First-principles data

Calculations on a (010) slab of ordered Mg0.5Cd0.25Hg0.25Te (space group Cm, no. 8) (t_film = 7.0 Å) with PBE yield an electron affinity of 3.8 eV. With LDA, we obtain for a 2D sheet of 2H-molybdenum ditelluride (2 monolayers) an electron affinity of 4.1 eV. In the lab, MoTe2 (P63/mmc) shows an electron affinity of 4.14 eV (film, 5.6 nm, UPS valence edge combined with the Tauc gap). Calculations on a (100) slab of lead cadmium arsenide (Pb2CdAs2) (space group Cmc2_1, no. 36) (t_film = 4.5 Å) with PBEsol yield an electron affinity of 3.0 eV. With HSE06@PBE, we obtain for a (11-20) slab of Ca1 Cl1 F1 (space group P6_3/mmc, no. 194) (t_film = 3.9 Å) an electron affinity of 1.9 eV. Calculations on a (100) slab of rutile magnesium fluoride (space group P4_2/mnm, no. 136) (t_film = 11.7 Å) with HSE06@PBE yield an electron affinity of 2.8 eV. With r²SCAN+D3(BJ), we obtain for the (0001) surface of 4H-Ge (space group P63/mmc) (6.6 Å film, hydrogen-capped) an electron affinity of 3.6 eV. Calculations on a 2D sheet of chromium thiophosphate with PBEsol yield an electron affinity of 5.0 eV. Calculations on a (10-11) slab of PbSb2O6-type strontium metaantimonate (space group P-31m, no. 162) (t_film = 7.0 Å) with HSE06@PBE yield an electron affinity of 4.0 eV. With WC, we obtain for a (11-20)-oriented film of strontium cadmium antimonide (SrCd2Sb2) (slab thickness of about 9 Å) an electron affinity of 3.3 eV. Calculations on a 2D sheet of ordered SnS0.5Se0.5 (space group Pmc2_1, no. 26) (layer number N = 1) with LDA yield an electron affinity of 3.6 eV. Calculations on a (010) slab of ordered Ga0.5Al0.5N (space group Cm, no. 8) (t_film = 4.8 Å) with r2SCAN yield an electron affinity of 3.7 eV. With HSE06@PBE, we obtain for the (110) surface of Lu2Si2O7 (space group C2/m) (15.8 Å film) an electron affinity of 2.1 eV.